According to PBEsol, Mn₃ZnS₂Te₂ (space group Pm) has an electron band mass of 2.25 m_e.

According to vdW-DF-cx, NaLiMgSe₂ (space group I-4m2) has a calculated smallest valence-to-conduction band gap at the same k-point of 2.103 eV.

According to HSE06, NaLiGa₂Te₄ (space group I-4) has a calculated Eg of 2.44 eV.

In experiments on WS2 (P63/mmc), the highest zone-centre phonon is 438 cm⁻¹ (at 300 K, by infrared reflectance, on a pressed pellet). According to LDA, tungstenite (WS₂) (space group P6₃/mmc) (strained +3.38% in shear between [11-20] and [0001]) (remark: without LO-TO splitting) has a highest-frequency Γ mode without LO–TO splitting of 442 cm^-1.

According to HSEsol, ScZrN (space group P-6m2) has a calculated Eg of 0.00 eV.

According to sX-LDA, Li₃As (space group Pm-3n) has a calculated smallest valence-to-conduction band gap at the same k-point of 1.180 eV.

At the LDA level, Au2CdZn (space group P4/mmm) shows a lowest q = 0 optical phonon frequency ν_opt (minus sign if imaginary) of 69.53 cm^-1.

At the MACE-MPA-0 (machine-learned potential) level, CsZnAs (space group Cmcm) shows a volume of 32.1 Å³/atom.

At the HSE06 level, AgIr₇ (space group P4/mmm) shows a ΔEf of 0.13 eV per atom.

According to PBEsol+DMFT, corundum V₂O₃ (space group R-3c) ((10-10) in-plane biaxial strain of -3%, no out-of-plane cell relaxation) has a max. long-lived d moment (PM state) of 0.916 μ_B, a maximum equal-time d-shell moment of 1.825 μ_B and a ratio of the quasiparticle effective mass to the band mass of 2.629.

According to r2SCAN, InAl7As5Sb3 (space group R3m) has a lowest q = 0 optical phonon frequency ν_opt (minus sign if imaginary) of 29.43 cm^-1.

According to PBEsol, IrRhZnAl (space group F-43m) (-1.6% isotropic strain within the (110) plane) has a lowest q = 0 optical phonon frequency ν_opt (minus sign if imaginary) of 175.4 cm^-1.

According to PBEsol, Ba₄SeS₃I₄ (space group C2) (remark: doubtful) has an electron band mass of 0.70 m_e.

At the WC level, Ni₃PdZn₈ (space group Pm-3m) (remark: doubtful) shows a density of states within about 0.4 eV of the Fermi energy of 0.395 states/eV per atom.

According to PBEsol, RbLiNa₂SeS (space group Imm2) has an electron band mass of 0.27 m_e.

According to HSEsol, Au₃Ag₄ (space group Immm) has a density of states within about 0.2 eV of the Fermi energy of 0.202 states/eV per atom.

At the HSE06 level, cubic antiperovskite Mg₃NAs (under an applied pressure of 10 GPa) shows a calculated Eg of 2.30 eV.

According to r2SCAN, Cs2NaInH6 (space group Fm-3m) has a lowest q = 0 optical phonon frequency ν_opt (minus sign if imaginary) of 74.40 cm^-1, a ⟨ε∞⟩ of 3.618, an isotropically averaged refractive index n(λ → ∞) of 1.902 and an optical birefringence (extraordinary minus ordinary) of 0.000.

According to HSE06, BaMg₂SeS₂ (space group Immm) (under uniaxial strain of -3% in the [001] direction) has a calculated Eg of 2.69 eV.

According to PBEsol, ZrAl2Ge (space group I4/mmm) has an elastic Debye temperature θD of 477.6 K.

According to PBEsol, In3GaS4 (space group Pm) has a volume of 22.2 Å³/atom.

According to AM05, MgO2 (space group Pa-3) (-3% uniaxial strain along [001]) has a lowest q = 0 optical phonon frequency ν_opt (minus sign if imaginary) of 215.3 cm^-1.

According to PET-OMat-S (machine-learned potential), LaGaAl (space group P-6m2) has a bulk elastic modulus of 63 GPa.

According to r2SCAN, In₅AlP₄As₂ (space group P3m1) has a calculated Eg of 0.45 eV.